DFT results

GeCSi6 (space group Cm)
functional: r²SCAN
average nearest-neighbor distance around Ge (CN = 4): 2.307 Å
average nearest-neighbor distance around C (CN = 4): 2.046 Å

zinc-blende ZnTe, (110) slab, 4.3 Å thick film
functional: PBEsol
calculated Eg (direct): 2.343 eV
measured: bulk ZnTe (F-43m): band gap 2.26 eV

VW2Ge2Si4 (space group Fmmm), (010) slab, 4.0 Å thick film
functional: PBE
average nearest-neighbor distance: 2.522 Å
film thickness t from the outermost nuclear positions: 2.726 Å
minimum distance between any two atoms: 2.412 Å

Ga2Al3AsSb4 (space group Cm), neutral antimony vacancy (site 2 of 4), 30-site supercell
functional: PBEsol
average outward displacement of the defect's nearest neighbors: -0.525 Å
largest displacement magnitude among host-lattice atoms: 0.894 Å